Crystal; Space group; System; Functional; Remark; Result; experiment
SnPbCo2W2Ta2; Pmm2; -; r²SCAN; -; volume 18 Å3/atom; -
SnPa2O6; C2/c; -; r²SCAN; -; "modulus of rigidity 51 GPa; Young modulus 132 GPa"; -
SrIr2; Fd-3m; (311) surface; r²SCAN; -; γ_surf 1.4 J/m²; -
SnMo2TaN(001) surface; P4/nmm; -; r²SCAN; -; work function φ 5.0 eV; -
V2Mg3O8; Cmce; -; r²SCAN; -; "modulus of rigidity 71 GPa; Young modulus 177 GPa"; -
InTeI; P21/c; -; r²SCAN+rVV10; -; "crystallographic density Dx 5.24 g/cm³; energy above the lowest-energy combination of other phases -27 meV atom⁻¹; cohesive energy per atom 2.73 eV atom⁻¹"; density = 5.07 g/cm³ (monoclinic, experimental density, not X-ray)
Cs2NaRhCl4; P4/mmm; -; HSEsol; -; "calculated Eg^dir 2.27 eV; crystallographic density Dx 3.66 g/cm³"; -
Pt4Ni7Te; I4/mmm; -; r²SCAN; -; "crystallographic density Dx 12.71 g/cm³; energy above the lowest-energy combination of other phases 32 meV atom⁻¹; cohesive energy per atom 4.91 eV atom⁻¹; density of states at the Fermi level 0.87 per eV per atom"; -
AgCsTe; P-1; -; r²SCAN+rVV10; -; volume 39 Å3/atom; -
NiAs-type MgS; -; -; HSE; -; calculated band gap 4.5 eV; -
Bi8Ag7CsF32(112) surface; I4/mmm; -; r²SCAN; perhaps lowered by a distortion; γ_surf 0.3 J/m²; -
Cs6PtGa4S10; C2/m; -; HSE; -; "calculated Eg^dir 3.23 eV; bandgap calculated with spin–orbit coupling (SOC) 3.08 eV"; -
Ti2TaC2As2; P-3m1; (0001) surface, slab: large; r²SCAN; -; E_ads(H) from r2SCAN 0.08 eV; -
CuAgO2; C2/m; -; r²SCAN; -; bulk elastic modulus 80 GPa; bulk modulus = 118.2 GPa (high-pressure X-ray powder diffraction to 36 GPa)
RbClO4; P21/m; -; r²SCAN+rVV10; -; "crystallographic density Dx 3.19 g/cm³; energy above the lowest-energy combination of other phases 22 meV atom⁻¹; cohesive energy per atom 3.01 eV atom⁻¹"; RbClO4 (Pnma): density = 3.01 g/cm³
Zn3Ni2U(101) surface; Imm2; -; RPBE; on the Zn side of (101), nearest to U and Zn, at a higher saddle than the lowest, with the bond at 1.19 Å; ETS for N2 dissociation in RPBE 1.19 eV; -